Calculated properties

MgRhN [P42/mmc]
functional: MS-B86bl
cell volume per atom: 13.5 A^3/atom

CaCdOS [P63mc]
functional: DFT-r2SCAN
remark: without LO-TO splitting
maximum zone-center phonon frequency (no LO-TO splitting): 554 cm-1

delta-tungsten mononitride [P-6m2]
functional: rMS-RPBEl
cell volume per atom: 10.2 A^3/atom
observed: volume = 10.23 Å³/atom (diffraction)

Ti3AsN [P63/mmc]
functional: DFT-r2SCAN
calculated density: 5.620 g/cm^3
mean NN distance: 2.201 Å
lattice parameter a: 5.615 Å
lattice constant c: 5.032 Å
mean bond length between the As site and its 12 nearest neighbours: 2.901 Å

tungsten carbide [Fm-3m], at the lattice parameters of TiC
functional: DFT-r2SCAN
remark: doubtful
average band velocity magnitude at EF: 7.834 10⁵ m/s

YNaOS [R-3m]
functional: SevenNet-l3i5 (machine-learned potential)
ΔHf: -2.30 eV atom⁻¹

Cu2ZnSiSe2Te2 [Fmm2], uniaxial [001] strain of -1%
functional: HISS
cell volume per atom: 23.8 A^3/atom

CsIrTe2 [R-3m]
functional: DFT-PBEsol
cell volume per atom: 29.9 A^3/atom